crystal	space group	system	experiment	theory	remark	result
PdRu	P4/mmm, tetragonal	-	-	PET-OMat-S (machine-learned potential)	-	volume 14.4 A^3/atom
GeSb2S2Te2	-	ultrathin sheet, -1.6% biaxial strain in its plane	-	rVV10	without LO-TO splitting	highest optical phonon frequency at Γ 242 cm-1
W2CuAl5	P4/mmm	+1.6% biaxial strain in the (110) plane	-	GGA-PBE	-	volume 15.2 A^3/atom
InAl3P2As2	P3m1	on the lattice of GaAl3P2As2	-	GGA-PBEsol	-	computed lowest direct bandgap 1.001 eV
paratellurite (tellurium dioxide)	-	-	band gap 3.58 eV (powder, 295 K, diffuse reflectance)	r²SCAN+D3(BJ)	-	computed energy band gap 3.44 eV
In2GaAs3	I-4m2, tetragonal	-	-	r²SCAN	doubtful: it includes the strain energy of another functional's geometry	ΔEf -0.39 eV per atom
ZrTiN2	P-6m2, hexagonal	started as P-6m2	-	r²SCAN	doubtful	average Fermi velocity 4.174 10⁵ m/s
In3GaTe2Se2	P3m1, trigonal	-3.6% biaxial strain in the (0001) plane	-	r²SCAN+rVV10	-	volume 29.7 A^3/atom
Ta3NbS4Se4	P3m1, trigonal	-	-	PBE+D3(BJ)	doubtful	density of electronic states g(E) within roughly 0.4 eV on either side of the Fermi level 0.653 states/eV per atom
Mg4ZrN4	P-43m	-	-	TPSS	without LO-TO splitting	highest optical phonon frequency at Γ 654 cm-1
AlB3N4	Imm2, orthorhombic	-	-	PBE+D3(BJ)	-	maximum first-shell N–neighbour separation r_max 1.569 Å
Al2PAs	R3m	+2.4% biaxial strain in the (0001) plane	-	HSE06@PBE	-	computed lowest direct bandgap 2.443 eV
lithium metasilicate	Cmc2_1, orthorhombic	-	volume 9.84 Å³/atom (diffraction)	rev-vdW-DF2	-	volume 10.0 A^3/atom
SnGe4Se2Te3	I4mm, tetragonal	-	-	LDA	-	computed lowest direct bandgap 0.392 eV
MoN	P-62m	-	MoN (P63mc): band gap 0 eV (a metal, no gap)	SCAN	-	computed energy band gap 0.00 eV
VSeO5	Pnma, orthorhombic	-	-	WC	doubtful: it includes the strain energy of another functional's geometry	ΔEf -1.04 eV per atom